First-principles data

Within r2SCAN meta-GGA, SiO₂ (space group C222₁, No. 20) is found to have a lattice parameter a of 4.933 Å, a length of lattice vector b of 8.820 Å, a cell length c of 8.209 Å, a density ρ of 2.235 g/cc, a mean distance to the closest neighbouring atom of 1.607 Å and a shortest Si–X distance (X any atom) of 1.602 Å. As measured, it has a = 5.034, b = 8.755, c = 8.212 Å (diffraction, on the paper's own axes) and a density of 2.26 g/cm³ (α-tridymite).

Within r²SCAN+SOC, intermetallic HfPtPdCu (space group I4̄m2, No. 119) is found to have a computed E_gap of 0.00 eV.

Within r2SCAN meta-GGA, Cu₂ZnSiSe₂Te₂ (space group Fmm2, No. 42) is found to have a distance from copper to the furthest atom in its first coordination sphere of 2.546 Å.

Within PET-MAD-S 1.6 (machine-learned potential), IrCu8 (space group I4/mmm) is found to have a bulk modulus K of 156 GPa.

Within mBJ, ordered Mg₀.₅Cd₀.₅Se (space group R3m, No. 160) is found to have a computed smallest valence-to-conduction band gap at the same k-point of 2.550 eV.

Within HSEsol, BiSF (space group P6₃mc, No. 186) is found to have a computed smallest valence-to-conduction band gap at the same k-point of 2.586 eV.

intermetallic ScPdAg (space group I4mm, No. 107) was studied in HISS, where its computed E_gap equals 0.00 eV.

Within mBEEF, ordered Al₀.₄Sc₀.₆N (space group C2/m, No. 12) is found to have a mean atomic volume of 10.3 Å3/atom.

TiCuAl2 (space group P4mm) was studied in PET-OMat-S (machine-learned potential), where its formation energy from the elements equals -0.21 eV per atom.

the barium lanthanum copper selenide BaLaCuSe₃ (space group Cmcm, No. 63) (in the BaYCuSe₃ lattice) was studied in PBEsol0, where its computed E_gap equals 2.40 eV.

Na2HgGeSSe3 (space group Cm) was studied in PET-OMat-S (machine-learned potential), where its mean atomic volume equals 27.1 Å3/atom.

the yttrium indium sulfide YInS₂ (space group R3m, No. 160) was studied in DFT (PBEsol), where its computed E_gap equals 0.60 eV.

Within HSE06 hybrid DFT, intermetallic ScPdPtSn (space group F4̄3m, No. 216) is found to have a lowest zone-center optical phonon frequency (negative if imaginary) of 57.15 cm^-1.

the zirconium molybdenum nitride ZrMoN (space group P4/nmm, No. 129) (uniaxial strain ∥ [110]: -1%) was studied in DFT (PBEsol), where its λ_e-ph equals 0.454 and its electron mean free path at room temperature equals 7.606 nm.

intermetallic MnPt (space group Pmma, No. 51) was studied in DFT (PBEsol), where its mean atomic volume equals 13.8 Å3/atom. In the lab, MnPt (P4/mmm) shows a volume of 13.79 Å³/atom (diffraction).

the manganese zirconium fluoride MnZrF₆ (space group R3̄, No. 148) (in the MnVF₆ lattice) was studied in BLYP, where its maximum spin magnetic moment on a single atom equals 4.525 μ_B.

Within r2SCAN meta-GGA, the zirconium vanadium phosphide Zr₃VP₄ (space group P3m1, No. 156) is found to have a stiffness matrix element C33 of 267.8 GPa, a stiffness matrix element C44 of 127.1 GPa, a Poisson's ratio ν_H in the Hill approximation of 0.245, a longitudinal sound velocity v_l (polycrystalline) of 7.036 km s⁻¹, a speed of sound (shear waves, polycrystal) of 4.088 km s⁻¹ and a Θ_D (elastic) of 520.7 K.

Within HSEsol, La2Rh3Ge (space group R-3m) (-3% biaxial strain in the (0001) plane) is found to have a computed E_gap of 0.00 eV.

ZrSeHCl (space group R3m, No. 160) was studied in HSEsol, where its computed E_gap equals 2.58 eV.

intermetallic Ca₂PdCu (space group Fm3̄m, No. 225) was studied in HSE06 hybrid DFT, where its formation energy from the elements equals -0.40 eV per atom.

Within AM05+U, RbMoSeO₆ (space group P312, No. 149) (uniaxial strain ∥ [112̄0]: +2%) is found to have a computed E_gap of 0.00 eV.

Within r2SCAN meta-GGA, the niobium gallium phosphide Nb₂GaP (space group R3̄m, No. 166) (in the Zr₂GaP lattice) is found to have a basal-plane ρλ of 11.86 10⁻¹⁶ Ω m² and a c-axis resistivity–mean free path product of 12.08 10⁻¹⁶ Ω m².

Within HSE06 hybrid DFT, intermetallic AgCu₃Al₄ (space group Cmmm, No. 65) is found to have a computed E_gap of 0.00 eV.

Within r2SCAN meta-GGA, the tantalum tungsten vanadium germanide TaW₃V₄Ge₄ (space group I4mm, No. 107) is found to have a formation energy from the elements of -0.09 eV per atom.

Within HSE06 hybrid DFT, SrBePH (space group P3m1, No. 156) (in the CaBePH lattice) is found to have a computed smallest valence-to-conduction band gap at the same k-point of 3.159 eV.

ordered Hg₀.₅Zn₀.₅S (space group Pna2₁, No. 33) (+2% biaxial strain parallel to (001)) was studied in DFT (PBEsol) (remark: without LO-TO splitting), where its highest optical phonon frequency at Γ equals 314 cm^-1.

PoAl₂S₄ (space group I4/m, No. 87) was studied in DFT (PBEsol), where its mean atomic volume equals 23.2 Å3/atom.

Ag₂GaBTe₂Se₂ (space group C2, No. 5) was studied in PET-OMAD-S+D3(BJ) (machine-learned potential), where its formation energy from the elements equals -0.05 eV per atom.

Within r²SCAN+D4, K₂Mg₂PBi (space group P4mm, No. 99) is found to have a mean atomic volume of 28.9 Å3/atom.

the ruthenium platinum phosphide RuPtP (space group F4̄3m, No. 216) was studied in DFT-LDA, where its density of electronic states g(E) within roughly 0.2 eV on either side of the Fermi level equals 0.331 states/eV per atom, its average Fermi velocity equals 8.713 10⁵ m/s, its polycrystalline shear modulus in the Voigt-Reuss-Hill approximation equals 101.0 GPa, its VRH-averaged elastic modulus E equals 270.0 GPa, its stiffness matrix element C11 equals 544.8 GPa and its stiffness matrix element C12 equals 139.9 GPa.

intermetallic CoIrNi₂Cu₈ (space group I4/mmm, No. 139) was studied in PBEsol+SOC, where its net magnetic moment μ equals 0.19 Bohr magnetons per atom.

Within r2SCAN meta-GGA, Sc6SiGeC2 (space group Fm-3m) (-0.8% biaxial strain in the (001) plane) is found to have a density of electronic states g(E) within roughly 0.2 eV on either side of the Fermi level of 0.445 states/eV per atom, a strain-induced change in total energy of 2.024 meV atom⁻¹ and a mean in-plane stress (negative in compression) of -2.409 GPa.